PBE0 run on hexagonal diamond silicon, -1% uniaxial deformation along [1-100] finished: computed band gap = 1.58 eV [experiment: unstrained Si (4-layer polytype, P63/mmc): band gap 1.2 eV (optical transmission)]